{"compound": "AgPO3", "space_group": "R3m", "method": "SevenNet-l3i5 (machine-learned potential)", "remark": "without LO-TO splitting", "top optical phonon [cm⁻¹]": 1195}
{"compound": "cinnabar HgTe", "system": "under biaxial strain of +1% in the (0001) plane, other dimensions fixed", "method": "DFT-PBE", "remark": "without LO-TO splitting", "top optical phonon [cm⁻¹]": 170, "measured": "HgTe (zinc blende, F-43m): highest zone-centre phonon = 116 cm⁻¹ (film, 1.5 K, resonant Raman scattering)"}